DFT results

| Crystal | Symmetry | Case | Theory | Remark | Result | measured |
|---|---|---|---|---|---|---|
| rhombohedral Na3TeO3F3 | R3 | - | r2SCAN | - | density 3.764 g/cm³; mean distance to the nearest neighbour 2.040 Å; lattice constant a 5.660 Å; mean distance from the Na site to its first shell of neighbours 2.622 Å | - |
| tetragonal BaNiRhP2 | I-4m2 | - | PBEsol | - | formation energy -0.91 eV per atom | - |
| Al5P3Sb2 | I-4m2 | - | PBEsol | - | mean electron effective mass 0.38 electron masses | - |
| orthorhombic GeO2 | Pbca | - | HSE12 | - | calculated band gap 4.76 eV | GeO2 (rutile, P42/mnm): band gap = 4.68 eV |
| tetragonal BaSrTi2N4 | I-4 | - | PBEsol | - | volume 15.9 Å³ per atom | - |
| trigonal AlB2N3 | P3m1 | - | GW (G₀W₀@r2SCAN) | - | calculated smallest direct gap 6.177 eV | - |
| HfTaNbIr | F-43m | - | HSE06 | - | volume 17.2 Å³ per atom | - |
| trigonal Sc2O2S | P-3m1 | ε_[0001] = -1.5%, uniaxial | GW (G₀W₀@PBEsol) | - | calculated band gap 3.98 eV | - |
| RhGaS | Pmn21 | - | HSE06 | - | lowest optical phonon at the zone centre (negative if imaginary) 86.39 cm⁻¹ | - |
| Ta4NbW | C2/m | -1.6% biaxial strain in the (010) plane | r2SCAN | - | density of states within about 0.2 eV of the Fermi level 1.091 states/eV per atom; energy relative to the unstrained cell 9.115 meV/atom; mean in-plane stress, positive in tension -5.064 GPa | - |
| tetragonal ZrAl2Si | I4/mmm | - | r2SCAN | - | density of states within about 0.2 eV of the Fermi level 0.392 states/eV per atom; mean Fermi velocity 5.525 10⁵ m/s; shear modulus (Hill average) 82.93 GPa; Young's modulus (Hill average) 201.5 GPa; elastic constant C11 220.4 GPa; elastic constant C12 116.8 GPa | - |
| PtTa2S3Se3 | P3m1 | - | SCAN+rVV10 | - | formation energy -0.81 eV per atom | - |
| rhombohedral BaPbSe2 | R-3m | - | PBEsol | - | elastic Debye temperature 199.7 K | - |
| Sn3Cu2In | P-6m2 | - | HSE06 | - | calculated band gap 0.00 eV | - |
| monoclinic Pb4Se2TeS | Cm | - | GFN1-xTB (tight binding) | - | elastic Debye temperature 176.3 K | - |
| tetragonal Li2ZnBr4 | P-42m | - | PBEsol | - | calculated band gap 3.59 eV | - |
| trigonal SrMgCo2Si2 | P-3m1 | - | HSE06 | doubtful | elastic constant C44 39.85 GPa; Poisson's ratio (Hill average) 0.186; longitudinal speed of sound in a polycrystal 5.542 km/s; transverse speed of sound in a polycrystal 3.442 km/s; elastic Debye temperature 424.5 K | - |
| Mn3Si | Pm-3m | - | r2SCAN | - | net magnetic moment 1.81 μB per atom | - |
| orthorhombic In3GaP2Sb2 | Pmm2 | - | LDA | doubtful: it includes the strain energy of another functional's geometry | formation energy -0.12 eV per atom | - |
| rhombohedral ordered HgSe0.8Te0.2 | R3m | ε_[0001] = +2.4%, uniaxial | SevenNet-0 (machine-learned potential) | without LO-TO splitting | highest zone-center phonon frequency 155 cm⁻¹ | - |
| ilmenite-type MgGeO3 | R-3 | -1.5% biaxial strain in the (10-10) plane | rigid-ion Morse (force field) | - | volume 9.7 Å³ per atom | unstrained MgGeO3 (R-3): volume = 9.67 Å³/atom (diffraction) |
| tetragonal ordered Al0.5Ga0.5Sb | P-4m2 | - | r2SCAN | - | mean lattice thermal conductivity at 300 K 47.46 W/(m K); lattice thermal conductivity across the c axis at 300 K 48.50 W/(m K); lattice thermal conductivity along the c axis at 300 K 45.38 W/(m K); mean lattice thermal conductivity at 300 K with a single isotope of each element 48.54 W/(m K) | - |
| SrSn5 | P6/mmm | - | AM05 | doubtful: it includes the strain energy of another functional's geometry | formation energy -0.30 eV per atom | - |
| tetragonal Ti5Ni3 | P4/mmm | constrained to the Ti5Ir3 lattice | HISS | - | calculated band gap 0.00 eV | - |